Computed values

compound & symmetry & case & method & result & measured \\
\hline
C$_{10}$H$_6$B$_2$F$_4$N$_4$ & C2/m & - & HSE06+D3 & lattice parameter a 10.90 Å; lattice parameter b 9.494 Å; c-axis length 5.408 Å; volumetric mass density 1.694 g/cm^3; average nearest-neighbor distance 1.219 Å; β (conventional cell) 101.4 ° & a = 10.974, b = 9.604, c = 5.526 Å (295 K, X-ray diffraction, on the paper's own axes) \\
wurtzite MgTe & P63mc & - & DFT-HSE06 & lattice parameter a 4.573 Å; c-axis length 7.441 Å; volumetric mass density 3.744 g/cm^3; average nearest-neighbor distance 2.795 Å; min. Mg–1NN distance 2.795 Å; longest Mg bond length in the first coordination shell 2.801 Å & a = 4.52, c = 7.33 Å (wurtzite), density 3.86 g/cm³ (hexagonal) \\
C6HI2N3O6 & C2 & - & rVV10 & lattice parameter a 10.41 Å; lattice parameter b 8.190 Å; c-axis length 6.387 Å; volumetric mass density 2.884 g/cm^3; average nearest-neighbor distance 1.365 Å; β (conventional cell) 100.6 ° & - \\
KCN$_5$O$_2$ & P2$_1$/c & - & DFT-PBEsol & lattice parameter a 4.918 Å; lattice parameter b 13.26 Å; c-axis length 8.002 Å; volumetric mass density 1.956 g/cm^3; average nearest-neighbor distance 1.464 Å; β (conventional cell) 94.45 ° & - \\
Ir$_4$AgCu & Amm2 & +2.4% strain applied along the [010] axis & DFT-r2SCAN & lattice parameter a 4.454 Å; lattice parameter b 8.239 Å; c-axis length 4.729 Å; volumetric mass density 17.99 g/cm^3; average nearest-neighbor distance 2.646 Å; min. Ag–1NN distance 2.691 Å & - \\
La$_4$Bi$_3$Te & P2/c & - & DFT-r2SCAN & lattice parameter a 8.105 Å; lattice parameter b 9.366 Å; c-axis length 8.110 Å; volumetric mass density 7.498 g/cm^3; average nearest-neighbor distance 3.295 Å; β (conventional cell) 109.5 ° & - \\
ordered Tl$_2$S$_{0.5}$Se$_{0.5}$ & C2/m & - & r²SCAN+rVV10 & lattice parameter a 13.64 Å; lattice parameter b 4.319 Å; c-axis length 7.474 Å; volumetric mass density 8.364 g/cm^3; average nearest-neighbor distance 2.937 Å; β (conventional cell) 123.1 ° & - \\
stibnite antimony(III) sulfide & Pnma & +1.5% (100) biaxial strain & r²SCAN+D3(BJ) & lattice parameter a 11.30 Å; lattice parameter b 3.893 Å; c-axis length 11.32 Å; volumetric mass density 4.531 g/cm^3; average nearest-neighbor distance 2.502 Å; min. S–1NN distance 2.463 Å & Sb2S3 (Pnma): a = 11.305, b = 3.836, c = 11.223 Å (225 K, diffraction, on the paper's own axes); unstrained Sb2S3 (stibnite, Pnma): density 4.63 g/cm³ (calculated from X-ray cell) \\
W$_2$MoSe$_6$ & P$\bar{6}$m2 & +1.5% (0001) biaxial strain & HSE06+D3 & lattice parameter a 3.314 Å; c-axis length 20.16 Å; volumetric mass density 8.120 g/cm^3; average nearest-neighbor distance 2.522 Å; min. W–1NN distance 2.524 Å; longest W bond length in the first coordination shell 2.524 Å & - \\
RuN$_4$ & P$\bar{1}$ & - & DFT-r2SCAN & lattice parameter a 3.163 Å; lattice parameter b 3.810 Å; c-axis length 3.875 Å; volumetric mass density 6.186 g/cm^3; average nearest-neighbor distance 1.478 Å & - \\
Cs$_2$CuVO$_4$ & Cmc2$_1$ & - & PBE+U & lattice parameter a 6.225 Å; lattice parameter b 13.04 Å; c-axis length 8.329 Å & - \\
CuPN$_2$ & I$\bar{4}$2d & - & DFT-r2SCAN & lattice parameter a 4.460 Å; c-axis length 7.671 Å; volumetric mass density 5.334 g/cm^3; average nearest-neighbor distance 1.757 Å & a = 4.503, c = 7.616 Å (powder X-ray diffraction) \\